crystal & symmetry & case & expt. & theory & remark & result \\
\hline
In2AlSb2As & P3m1 & (0001) in-plane biaxial strain of +1.2% & - & PET-MAD-S 1.6 (machine-learned potential) & - & strain energy 2.779 meV per atom; mean biaxial stress (tension positive) 1.185 GPa \\
YMn2Ge2C & P4/mmm & collinear AFM, moments changing sign from one (001) plane to the next & - & GGA-PBE & - & volume per atom 14.0 Å^3/atom \\
TiTaWAl9 & Fmm2 & - & - & RPBE & - & N(E) within ~0.4 eV of E_F 0.256 states/eV per atom \\
Na4Au3 & Cmmm & - & - & GGA-PBEsol & - & lattice parameter a 4.957 Å; cell parameter along the b axis 20.01 Å; c-axis length 2.837 Å; calculated density 8.059 g cm⁻³; mean NN distance 2.837 Å; shortest bond length from Au to its first coordination sphere 2.837 Å \\
ordered Hf0.5Zr0.5N & Fdd2 & - & - & GGA-PBE & - & N(E) within ~0.4 eV of E_F 0.254 states/eV per atom \\
ordered AlP0.75As0.25 & Amm2 & - & - & PET-OMAD-S (machine-learned potential) & - & volume per atom 21.0 Å^3/atom \\
CdO & P42/mnm & - & CdO (Fm-3m): volume = 12.94 Å³/atom (diffraction) & GGA-PBE & - & volume per atom 18.0 Å^3/atom \\
Ba2TiSnO6 & P4/mmm & - & - & GGA-PBE & without LO-TO splitting & top zone-centre optical mode 646 cm-1 \\
KLiTe & P4/nmm & (001) in-plane biaxial strain of -1.5% & unstrained KLiTe (P4/nmm): volume = 30.12 Å³/atom (diffraction) & DFT-LDA & - & volume per atom 27.0 Å^3/atom \\
CuPt-ordered In0.5Ga0.5As & R3m & (0001) in-plane biaxial strain of +2.4% & - & GGA-PBEsol & without LO-TO splitting & top zone-centre optical mode 247 cm-1 \\
In2PSb & R3m & - & - & PBEsol+D3(BJ) & doubtful: it includes the strain energy of another functional's geometry & enthalpy of formation -0.01 eV/atom \\
Cs2Te3 & Cmc21 & - & - & GLLB-SC & - & hole effective mass m_h* harmonically averaged over directions 1.416 m0 \\
CdHf5 & P-62m & - & - & GGA-PBE & - & volume per atom 22.3 Å^3/atom \\
B2 HfPd & - & - & - & BLYP & - & calculated band-gap energy 0.00 eV \\
ZrSiO4 & I-4m2 & - & ZrSiO4 (zircon, I41/amd): bulk modulus = 233.3 GPa (293 K, resonant ultrasound spectroscopy) & GGA-PBEsol & - & bulk modulus B_0 202 GPa \\
Ni2WSb & Fm-3m & - & - & AM05 & - & N(E) within ~0.2 eV of E_F 1.242 states/eV per atom; Fermi velocity averaged over the Fermi surface 2.528 10⁵ m/s; largest atomic spin magnetic moment 0.002 μB \\
h-BN & - & (0001) in-plane biaxial strain of +3% & - & rev-vdW-DF2 & - & electron effective mass m* 0.52 m0 \\
Hf2ZrTiN4 & Cmmm & +5.4% [001]/[010] shear strain & - & GGA-PBEsol & - & N(E) within ~0.2 eV of E_F 0.356 states/eV per atom; strain energy 13.64 meV per atom; shear stress 7.478 GPa \\
HfSnO4 & P-3m1 & - & - & r2SCAN+rVV10 & doubtful & hole effective mass m_h* harmonically averaged over directions 3.106 m0 \\
IrCo3GeSi3 & R3 & - & - & r2SCAN meta-GGA & - & calculated band-gap energy 0.00 eV \\
Ge7Si & P3m1 & - & - & GGA-PBEsol & without LO-TO splitting & top zone-centre optical mode 392 cm-1 \\
PtNi3Si4 & Pm & -3% strain applied along the [010] axis & - & CHGNet 0.3.0 (machine-learned potential) & - & volume per atom 12.9 Å^3/atom \\
SrPbSn2O6 & Amm2 & uniaxial ε_[010] = +3%, ε_⊥ = 0 & - & GGA-PBE & - & electron effective mass m* 0.57 m0 \\
ZrPtSe4 & - & nanosheet & - & PBE+SOC & - & VBM depth below vacuum 4.89 eV \\